ErOH (F-43m): theory against experiment

Lattice constant a
- calculated, DFT (PBEsol): 5.183 Å
- expt.: 5.246 Å (295 K, neutron powder diffraction)